Crystal	Symmetry	System	Functional	Remark	Atomic volume [Å³/atom]	experiment
Zn2InSb2	I4/mmm	-1.2% (110) biaxial strain	DFT (PBEsol)	-	23.5	-
LiCrTe2	P-3m1	-	TPSS	-	22.8	-
ZnPo	P63mc	+2% biaxial strain in the (0001) plane	DFT-LDA	-	31.0	unstrained ZnPo (F-43m): volume 31.39 Å³/atom (diffraction)
cobalt sesquiselenide (Co2Se3)	P21/m	-0.5% axial strain in the [001] direction	DFT (PBEsol)	-	16.2	-
Pb4CdTe5	C2/m	at a pressure of 1.5 GPa	r2SCAN meta-GGA	-	32.4	-
Sn3Si4Ge7	R3m	R3m order with 14% unlike pairs	r2SCAN meta-GGA	-	24.4	-
zinc tin trioxide (ZnSnO3)	I4/mcm	-	GAM	-	12.4	-
GeSi10C5	P3m1	-	GFN1-xTB (tight binding)	-	16.0	-
Ta11Mo	Immm	-	HSE12s	-	17.9	-
FeRhPdMn	I-4m2	at 3 GPa	r2SCAN meta-GGA	doubtful: it relaxed to a cell whose proportions differ from the given one's by over 8%	13.8	-
La4Ni3PtO10	P-1	-3% (001) biaxial strain	SevenNet-l3i5 (machine-learned potential)	-	13.1	-
Sr2CuFeO3Se	P4/nmm	-	DFT (PBEsol)	-	15.0	-
CuInSn2O6	R3	-1% axial strain in the [11-20] direction	r2SCAN meta-GGA	-	12.4	-
Co4Ni3Pd	P2/m	-	DFT (PBEsol)	-	11.0	-
In3BAl2Sb6	Pmm2	-	PET-MAD-S 1.6 (machine-learned potential)	-	29.8	-
In3AlN2P2	Pmm2	-	PET-OMAD-S (machine-learned potential)	-	18.6	-
TaVSi	P4/nmm	-	SevenNet-0 (machine-learned potential)	-	14.7	-
Pd10SeS7	P1	-	DFT (PBEsol)	-	16.5	-
C8H8O2Te2	P-1	-	r2SCAN+D3(BJ)-ATM	-	11.7	-
RuAgCu2	P2/m	-	r2SCAN meta-GGA	-	13.6	-
Ca3Ag4In2	C2/m	-	SevenNet-l3i5 (machine-learned potential)	-	24.9	-
Ba3Sn2O7	Cmmm	-2.4% biaxial strain in the (100) plane	HSE06 hybrid DFT	-	15.4	-
SbNiF6	R-3	at a pressure of 3 GPa	r2SCAN meta-GGA	-	12.4	-
Na2NbBr4I2	I4/mmm	-	DFT (PBEsol)	-	31.7	-